Experimentally, unstrained Fe3Sn (P63/mmc) has a saturation moment per atom of 1.7 μB (single crystal, 2 K, SQUID magnetometry). HSE06 gives D019 Fe3Sn (space group P63/mmc) (+0.5% uniaxial strain along [1-100]) a magnetic moment per atom of 2.2 μB/atom. LAK gives FeIr2Rh (space group I-4m2) a magnetic moment per atom of 1.0 μB/atom. HSE06 predicts that Rb2LiMoF6 (space group Fm-3m) has a magnetic moment per atom of 0.3 μB/atom. HISS predicts that Y2TiNbGe2 (space group P-4m2) has a magnetic moment per atom of 0.2 μB/atom. PBEsol predicts that Pd7Co (space group Fm-3m) has a magnetic moment per atom of 0.6 μB/atom. PBEsol predicts that PrIrSi (space group P4/nmm) has a magnetic moment per atom of 0.7 μB/atom. In experiments on ScCo2Sn (Fm-3m), the saturation moment per atom is 0.255 μB (at 4.2 or 5 K). HSE06 predicts that ScCo2Sn (space group Fm-3m) has a magnetic moment per atom of 0.7 μB/atom. Experiment gives CuSeO3 (Pnma) at ambient pressure a saturation moment per atom of 0.14 μB (powder, magnetometry). r2SCAN+D4 predicts that CuSeO3 (space group P-1) (at 4 GPa) (remark: not the ground state) has a magnetic moment per atom of 0.2 μB/atom. HSE06 gives KNdSe2 (space group R-3m) a magnetic moment per atom of 0.8 μB/atom. PBEsol gives Fe3SnAl2 (space group P4/mmm) (fixed Fe3GaAl2 cell) a magnetic moment per atom of 0.2 μB/atom. PBEsol+SOC gives Fe2CoPd3 (space group P2/m) a magnetic moment per atom of 1.5 μB/atom. r2SCAN predicts that CoPdNi2N (space group P4/mmm) has a magnetic moment per atom of 0.7 μB/atom. PBEsol+SOC predicts that Mn2YBiO6 (space group R3) has a magnetic moment per atom of 0.8 μB/atom. PBEsol gives Mg3VO4 (space group P2/c) (-1.2% equibiaxial strain in (100)) a magnetic moment per atom of 0.0 μB/atom. r2SCAN+rVV10 predicts that FrFeF6 (space group R-3m) has a magnetic moment per atom of 0.4 μB/atom. As measured, Fe2B (I4/mcm) at ambient pressure has a saturation moment per atom of 1.27 μB (extrapolated to 0 K). HSE12s predicts that CuAl2-type Fe2B (under 8 GPa pressure) has a magnetic moment per atom of 1.9 μB/atom.